With r2SCAN, we obtain for Ba2AlTaO6 [P4/mmm] (sheared by +3.6% between the [100] and [001] axes) a computed band gap of 1.27 eV.
When GeTe (R3m) is measured, the optical gap is 0.8 eV (crystalline, approximate absorption edge, probably Burstein-shifted above the true gap). With optB88-vdW, we obtain for alpha-GeTe [R3m] a computed band gap of 0.62 eV.
Calculations on Ba3SrMo4O16 [P1] ((010) plane strained biaxially by +1.5%, remaining dimensions unchanged) with PBEsol yield a computed band gap of 3.94 eV.
Calculations on Zr4Al3C6 [P6_3/mmc] (under 5 GPa pressure) with PBEsol yield a computed band gap of 0.00 eV.
Experiment gives Zr (P63/mmc) a band gap of 0 eV (a metal, no gap). Calculations on Zr [Ibam] with AM05 yield a computed band gap of 0.00 eV.
With PBE, we obtain for InGaPAs [P-4m2] a computed band gap of 0.43 eV.
With PBEsol, we obtain for Ga6AlAs6Sb [Cm] ((001)-plane biaxial strain: -0.8%) a computed band gap of 0.32 eV.
Calculations on Cd2AsI [P3m1] (sheared by +4.5% between the [0001] and [1-100] axes) with revPBE+D3 (remark: doubtful: so small a gap may close between the k-points) yield a computed band gap of 0.04 eV.
With PBE, we obtain for Hf2Ta3C5 [R-3m] a computed band gap of 0.00 eV.
Calculations on SnSi3C2Ge2 [Pmm2] ([010] axis strained uniaxially by +0.75%) with LDA yield a computed band gap of 0.00 eV.
Calculations on GeHg2SnO5 [P3m1] with r2SCAN+rVV10 yield a computed band gap of 0.00 eV.
With LDA, we obtain for Rb2CaH2Cl2 [P4/mmm] (using the K2CaH2Cl2 cell parameters) a computed band gap of 3.36 eV.
Experiment gives SnS2 (P-3m1) a band gap of 2.2 eV (n-type). With HSE06@PBE, we obtain for 2H-SnS2 ((0001)-plane biaxial strain: +0.5%) a computed band gap of 1.96 eV.
Calculations on MnFePtCo5 [Pmmm] ([001] axis strained uniaxially by -1.2%) with PBEsol yield a computed band gap of 0.00 eV.
Calculations on ordered MgSe0.25Te0.75 [P-6m2] with PBEsol yield a computed band gap of 1.02 eV.
With r2SCAN, we obtain for ordered Ta0.5Nb0.5C [P3m1] (using the TaNbN2 cell parameters) a computed band gap of 0.00 eV.